formula & space group & case & method & computed energy band gap [eV] & expt. \\
\hline
CdSeMoO₆ & - & 2D form & HSE06@PBE & 5.1 & - \\
ZrSiO₄ (zirconium orthosilicate) & I4₁/amd, no. 141 & uniaxial [110] strain of -1.5% & PBE0@PBE & 7.5 & unstrained ZrSiO4 (I41/amd): band gap 7.1 eV (estimate from synchrotron-excited luminescence spectra) \\
Y4AlGaN6 & Cm & - & r2SCAN meta-GGA & 2.1 & - \\
WTe₂ (tungsten telluride) & - & 2D form & PBE0@PBE & 2.1 & - \\